Simulation summary

Task: estimate the HSE06 result for HfZrMoAu (F-43m).
Answer: lowest optical phonon at the zone centre (negative if imaginary) 121.2 cm⁻¹

Q: What does r2SCAN give for Ga4AsPSb2 (I-4)?
A: The mean electron effective mass is 0.05 m_e.

Q: What does r2SCAN+D3(BJ) give for KNa2VO4 (I-42m)?
A: The formation energy is -2.39 eV/atom.

Q: What does PET-OMat-S (machine-learned potential) give for PbGe5Si2 (P3m1)?
A: The volume is 25.0 Å³/atom.

Task: estimate the PBEsol result for Ga2AlAs3 (P-3m1).
Answer: bulk modulus 84 GPa

Q: What does Stillinger-Weber (force field) give for Hg4Se3Te (R3m) (+2.4% biaxial strain in the (11-20) plane)?
A: The lowest optical phonon at the zone centre (negative if imaginary) is 28.47 cm⁻¹.

Task: estimate the r2SCAN result for 1T-stannic selenide.
Answer: median energy of the optical transitions 4.515 eV

Q: What does r2SCAN give for CaMg2Ag2 (I4/mmm) (+1% (100) biaxial strain) (remark: doubtful: the k-mesh, or the interpolation on it, may be too coarse; without LO-TO splitting)?
A: The highest zone-center phonon frequency is 277 cm-1.

Task: estimate the BEEF-vdW result for Sc3ZnIn3Si2 (P-62m).
Answer: formation energy -0.30 eV/atom

Task: estimate the DD-r2SCANH result for ZrSSe (P21/m).
Answer: calculated band gap 1.41 eV
Experiment gives ZrSSe (alloy, P-3m1) a band gap of 1.32 eV (optical absorption).

Q: What does r2SCAN give for Na4Zr2Se3S3 (Cm) (remark: without LO-TO splitting)?
A: The highest zone-center phonon frequency is 414 cm-1.

Q: What does r2SCAN give for wolframite-type magnesium wolframate (P2/c) (-1% (001) biaxial strain)?
A: The lowest optical phonon at the zone centre (negative if imaginary) is 99.57 cm⁻¹.